Simulation summary

Calculations on the baddeleyite-type HfO2 (010) surface (film thickness 10.3 Å) with PBE0@PBE yield a theoretical minimum direct band gap of 4.010 eV. Measurements on bulk HfO2 (monoclinic, P21/c) find a smallest direct gap of 5.61 eV (powder, 300 K, diffuse reflectance).
With r²SCAN+rVV10, we obtain for the (10-10) surface of TaN (P63/mmc) (5.0 Å film) a theoretical band gap of 0.00 eV. Measurements on bulk TaN (ε, hexagonal, P-62m) find a band gap of 0 eV (a metal, no gap).